1. Mg6SSe4Te [P3m1]: PBE ρ$_{calc}$ 3.138 g/cm³, average nearest-neighbor distance 2.584 Å, cell length a 4.280 Å, unit cell dimension c 20.73 Å, average distance from the Mg site to its 4 nearest neighbors 2.614 Å
2. AlNO$_4$ [#4]: PBE (remark: doubtful: it includes the strain energy of another functional's geometry) relative energy E$_{rel}$ (reference: P3121 structure) -9.24 meV atom⁻¹
3. SrCd$_2$As$_2$ [#164], +1.2% (0001) biaxial strain: PBEsol cell length a 4.495 Å, unit cell dimension c 7.275 Å, ρ$_{calc}$ 6.031 g/cm³, average nearest-neighbor distance 2.819 Å, minimum first-shell distance around As 2.733 Å, longest As bond length in the first coordination shell 3.162 Å [lab value: unstrained SrCd2As2 (P-3m1): a = 4.46, c = 7.42 Å]
4. PbGe$_2$ [#164], at the lattice parameters of SnGe$_2$: PBEsol density of states N(E) averaged over approximately E$_F$ ± 0.2 eV 0.134 states/eV per atom
5. InGaP2 [Pmn21], -0.75% biaxial strain in the (001) plane: r²SCAN lowest optical phonon frequency at Γ (imaginary shown as negative) 65.04 1/cm, average electronic part of the relative permittivity 9.573, directionally averaged long-wavelength refractive index 3.094
6. ZrTi2W3N6 [P3m1]: PBEsol average volume per atom 10.1 A^3/atom
7. ordered Sn$_{0.3125}$Ge$_{0.6875}$ [#156], 2 GPa: r²SCAN calculated band-gap energy 0.00 eV
8. NbTiGa$_6$ [#12]: PET-MAD-S 1.6 (machine-learned potential) (remark: without LO-TO splitting) highest-frequency Γ mode without LO–TO splitting 264 1/cm
9. WMo3S3Se5 [P3m1]: GLLB-SC orientationally averaged effective hole mass (harmonic average) 0.988 m_e
10. ScNbSn4 [F222], +3% biaxial strain in the (010) plane: revPBE average volume per atom 24.1 A^3/atom
11. wurtzite indium monophosphide: PBE ΔH$_f$ -0.23 eV/atom [lab value: InP (F-43m): formation enthalpy -0.39 eV/atom (298 K, thermochemical tables)]
12. HfNbTi2Si4 [Pmmm]: r²SCAN longest Nb bond length in the first coordination shell 3.003 Å